Calculated properties

## Mg3AuAl2 (space group Pmma), wavelength: 250, thickness: 10
PBEsol, for the best-conducting or the mean polarisation results
lowest plasmon resonance energy (max-conductivity or avg. polarization): 12.18 eV

## Cs2Cd(SeO3)2 (space group R-3m)
DFT-HSE06 results
remark: without LO-TO splitting
maximum zone-center phonon frequency (no LO-TO splitting): 830 1/cm

## ScF3 (space group Pm-3m)
DFT-r2SCAN results
remark: without LO-TO splitting
maximum zone-center phonon frequency (no LO-TO splitting): 467 1/cm
observed: highest zone-centre phonon = 520 cm⁻¹ (powder, infrared absorption band)

## BaScBr5 (space group C2/c)
r2SCAN+rVV10 results
calculated band-gap energy: 2.88 eV

## Lu3Ir2Si3 (space group Cmcm)
r2SCAN+rVV10, from the Fermi surface results
average plasma frequency: 2.24 eV

## NaLaGe2N4 (space group I-4), temperature: 300, grain: 20
Boltzmann equation in PET-MAD, on a structure that the potential relaxed and DFT didn't results
MLIP-BTE fraction of phonon thermal conductivity arising from intermode tunneling at 300 K: 4 %
4-phonon scattering normalised by total scattering for heat-transporting modes at 300 K (phonon Boltzmann equation, MLFF): 8 %
Λ50 at 300 K (phonon BTE, MLIP): 60.9 nm
average lattice thermal conductivity at 300 K for a grain size of 20 nm (BTE, machine-learning potential): 2.88 W m-1 K-1

## LaB6 (space group Pm-3m), temperature: 1600
PET-MAD results
mean CLTE, 300 K to 1600 K (MD, universal potential): 7.1 ppm/°C
thermal expansion anisotropy (max − min over the cell axes) from 300 K to 1600 K in MD with a universal interatomic potential: 0.0 ppm/°C

## WNiB2 (space group P21/m)
r2SCAN, harmonic results
Ni-sublattice mean force constant at the r2SCAN level: 96 N/m

## ThMo2 (space group Fd-3m)
DFT-r2SCAN results
formation energy: 0.17 eV atom⁻¹

## MgNiGe (space group Pnma)
DFT-r2SCAN results
volume per atom: 14.9 Å3/atom
observed: volume = 15.25 Å³/atom (293 K, diffraction)

## CsPdTlAs2 (space group Imma)
DFT-r2SCAN results
volume per atom: 34.7 Å3/atom

## K3Nb3O6(BO3)2 (space group P31m)
r2SCAN with independent particles and HSE06's gap, at long wavelengths results
independent-particle birefringence Δn in the long-wavelength limit: 0.004
long-wavelength refractive index (IPA): 1.97

## NaZrS2 (space group P-3m1)
DFT-r2SCAN results
net magnetic moment μ: 0.00 μB/atom

## TiTaH7As4O18 (space group P1)
DFT-r2SCAN results
mass density: 4.01 g/cm3
decomposition energy ΔEd (compound minus competing phases): 35 meV/atom
energy of cohesion: 4.53 eV atom⁻¹

## tungsten ditelluride (space group P-6m2)
r2SCAN+D4 results
volume per atom: 28.5 Å3/atom

## YScB4 (space group P6/mmm)
DFT-r2SCAN results
logarithmic average phonon frequency ω_log in r2SCAN: 44.9 meV
London magnetic penetration depth of the defect-free crystal from r2SCAN: 44 nm
coherence length ξ of the defect-free superconductor calculated with the r2SCAN functional: 1566 nm
electron–phonon coupling constant times mean square phonon energy in r2SCAN: 1101 meV²

## α-germanium selenide (space group Pnma)
vdW-DF-cx results
formation energy: -0.24 eV atom⁻¹
observed: formation enthalpy = -50.3 kJ/mol (298.15 K)

## B2 YPd
DFT-PBE results
net magnetic moment μ: 0.00 μB/atom

## SnI2Cl6 (space group Cm)
rev-vdW-DF2 results
volume per atom: 36.4 Å3/atom

## PdTa2Se6 (space group C2/m)
PBEsol, from the Fermi surface results
average plasma frequency: 1.90 eV

## Cs2RbLuF6 (space group Fm-3m)
DFT-r2SCAN results
volume per atom: 21.9 Å3/atom

## ZrTiRh (space group I4mm)
r2SCAN+rVV10 results
formation energy: -0.58 eV atom⁻¹

## MgIn2GeO6 (space group R3)
DFT-r2SCAN results
volume per atom: 11.1 Å3/atom

## LaWN3 (space group R3c)
DFT-r2SCAN results
calculated band-gap energy: 1.46 eV
observed: band gap = 1.2 eV (powder)

## LaRuSi3 (space group I4mm)
PBEsol, Reuss's bound at 300 K results
BR (300 K, PBEsol): 120.7 GPa

## Sc2Te3 (space group Fddd)
r2SCAN+rVV10 results
mass density: 5.29 g/cm3
decomposition energy ΔEd (compound minus competing phases): -50 meV/atom
energy of cohesion: 4.63 eV atom⁻¹
observed: Sc2Te3 (phase not stated): density = 5.29 g/cm³, cohesive energy = 4.38 eV per atom (heats of formation)

## BaZnSi (space group P63/mmc)
r2SCAN+rVV10 results
solar-weighted absorptance of a planar surface: 59 %
−Re(ε)/Im(ε) at a wavelength of 633 nm: 0.00
optical reflectivity at a wavelength of 633 nm: 40 %

## RbNa2CuO2 (space group I4/mmm)
r2SCAN+rVV10 results
volume per atom: 16.6 Å3/atom

## HgCdSbBr (space group Pmma)
r2SCAN+D4, averaged at 300 K results
direction-averaged hole mass: 0.42 mₑ

## SmTeBr (space group Pnma)
r2SCAN, quasi-harmonic to first order results
r2SCAN-calculated average linear thermal expansivity at T = 300 K: 16.1 ppm/°C
average Grüneisen parameter at 300 K (r2SCAN): 2.01
thermal pressure coefficient αK_T at 300 K calculated with r²SCAN: 2.84 MPa/K
linear thermal expansion coefficient along the a axis at 300 K (r2SCAN): 20.9 ppm/°C
coefficient of thermal expansion αb in the b direction at 300 K calculated with r2SCAN: 10.1 ppm/°C
αc (300 K, r²SCAN): 17.2 ppm/°C

## Zr3Se4 (space group P63/m)
DFT-r2SCAN results
net magnetic moment μ: 0.00 μB/atom

## Tl4CdI6 (space group P4/mnc)
r2SCAN+rVV10 results
volume per atom: 36.5 Å3/atom
observed: volume = 37.12 Å³/atom (diffraction)